| Crystal | Space group | System | Theory | Remark | Volume [Å³ per atom] | experimental value |
|---|---|---|---|---|---|---|
| Y5Nb2O12 | C2/m | - | GGA-PBEsol | - | 13 | - |
| OSY$_2$Zr$_6$ | Fm$\bar{3}$m | - | r²SCAN | - | 22 | - |
| PbU | P4/mmm | - | PET-OMat-S (machine-learned potential) | doubtful: it relaxed to a cell whose proportions differ from the given one's by over 8% | 27 | PbU (I41/amd): volume 27.57 Å³/atom (diffraction) |
| Ni$_3$S$_4$Zn | P$\bar{4}$3m | - | GGA-PBEsol | - | 16 | - |
| Mo$_3$W$_4$ | I4/mmm | -1% uniaxial strain along [110] | EAM (force field) | - | 16 | - |
| BeCuSe$_2$ | I$\bar{4}$2d | -0.5% uniaxial strain along [110] | GGA-PBEsol | - | 18 | - |
| Cu$_2$Ga$_2$Sn | P$\bar{3}$m1 | - | HSE | - | 18 | - |
| AgMgZr | P4/nmm | - | HSE | - | 21 | - |
| CdLi$_2$Sn | F$\bar{4}$3m | - | r²SCAN | - | 19 | - |
| BaBiBrCa | R$\bar{3}$m | -4.5% uniaxial strain along [1-100] | GGA-PBEsol | - | 38 | - |
| B$_4$Nb$_3$ | Immm | - | GGA-PBEsol | - | 10 | volume 10.97 Å³/atom (diffraction) |
| fcc Fe | - | -1.5% uniaxial strain along [110] | MACE-MPA-0 (machine-learned potential) | - | 10 | unstrained Fe (Fm-3m): volume 11.89 Å³/atom (diffraction) |